Simulation summary

As measured, BiAlO3 (perovskite, R3c) has a density of 8.201 g/cm³ (from unit-cell volume).
Q: What does r2SCAN+rVV10 give for BiAlO3 (space group Cm)?
A: The mass per unit volume is 8.08 g/cm3 and the atomization energy per atom is 5.30 eV atom⁻¹.

Q: What does PBEsol+DMFT at 600 K with a fixed double counting, paramagnetic give for Li2NbCoAs2 (space group P-4m2) (double counting: fixed, kelvin: 600)?
A: The DMFT gap in the paramagnetic phase is 0.0 eV, the DMFT mass renormalization is 1.5, the γ per formula unit (DMFT) is 11.4 mJ/(mol K²), the DMFT long-time local moment along one axis in the paramagnetic state, maximum over sites is 0.5 μB and the largest DMFT instantaneous local moment m_inst along the spin quantisation axis is 1.73 μB.

Q: What does r2SCAN+rVV10 give for Cs4FeS5 (space group Cmmm)?
A: The magnetization M is 0.00 Bohr magnetons per atom.

Task: estimate the GGA-PBE result for TbNiGa (space group Pnma).
Answer: heat of formation -0.64 eV atom⁻¹

Q: What does r2SCAN meta-GGA give for ThMnZnGe2 (space group P4_2/mmc)?
A: The magnetization M is 0.00 Bohr magnetons per atom.

Q: What does r2SCAN+rVV10 give for the (331) surface of ScRu2Sb (space group Fm-3m)?
A: The surface energy σ is 2.41 J/m².

Task: estimate the r2SCAN meta-GGA result for palmierite-type Ba3Nb2O8 (space group R-3m).
Answer: shear modulus 27 GPa and Young's modulus 73 GPa

Q: What does r2SCAN+U give for Ni3PdO4 (space group Pm-3m)?
A: The mass per unit volume is 7.28 g/cm3 and the formation energy ΔEcp relative to the most competing phases is 167 meV atom⁻¹.

Q: What does r2SCAN+U give for LiFeO3 (space group R3c)?
A: The heat of formation is -1.32 eV atom⁻¹.

Q: What does r2SCAN linear response, Monte Carlo give for K4MnPd3F12 (space group P-1) (transition: Curie)?
A: The linear-response Curie temperature TC is 563 K.

Task: estimate the GGA-PBE result for ZrCu (space group Pm-3m).
Answer: volume per atom 17.5 Å3/atom

Task: estimate the r2SCAN meta-GGA result for NaB2F7 (space group C2).
Answer: shear modulus 5.5 GPa and Young's modulus 14 GPa

Q: What does r2SCAN+rVV10 give for Ca2Cu3O2Cl4 (space group I4/mmm)?
A: The heat of formation is -1.72 eV atom⁻¹.

Q: What does r2SCAN meta-GGA give for calcium dicarbide (space group Pnma)?
A: The calculated electronic band gap is 2.63 eV.

Task: estimate the r2SCAN meta-GGA result for BeReO3 (space group R-3c).
Answer: heat of formation -1.96 eV atom⁻¹

Q: What does r2SCAN meta-GGA give for Hf2Rh2SiTe (space group P-4m2)?
A: The calculated electronic band gap is 1.05 eV.

Q: What does GGA-PBE give for RbMnF4 (space group C2/m)?
A: The mass per unit volume is 3.03 g/cm3 and the atomization energy per atom is 4.15 eV atom⁻¹.

Task: estimate the r2SCAN meta-GGA result for LaGdBi (space group I4/mmm).
Answer: magnetization M 3.01 Bohr magnetons per atom

Q: What does GGA-PBE give for TiMnCo2Sb2 (space group I-42d)?
A: The heat of formation is -0.33 eV atom⁻¹.

Task: estimate the r2SCAN meta-GGA result for BaNiTiSeS2 (space group Cmcm) (no spin).
Answer: mass per unit volume 5.19 g/cm3, atomization energy per atom 4.80 eV atom⁻¹ and DOS at the Fermi level 0.324 per eV per atom

Task: estimate the r2SCAN+U result for CuFeOF3 (space group C2).
Answer: calculated direct gap Eg^dir 1.61 eV

Q: What does HSE06 hybrid DFT give for LiAgO2 (space group Imm2)?
A: The calculated direct gap Eg^dir is 2.28 eV.

Q: What does r2SCAN+U give for Mn7SiO16 (space group P2/c)?
A: The shear modulus is 152.8 GPa and the Young's modulus is 378 GPa.

In the lab, CuFeO2 (R-3m) shows an ordered moment of 4.4 μB (for Fe, by neutron diffraction) and a saturation moment per atom of 1.25 μB (delafossite, rhombohedral, powder, in a saturating field, 8 K, pulsed-field magnetization).
Task: estimate the r2SCAN meta-GGA result for delafossite copper(I) ferrite (space group R-3m).
Answer: largest local moment 3.86 μB, magnetization 0.00 T and FM stabilisation energy against the most favourable competing order -34 meV per magnetic atom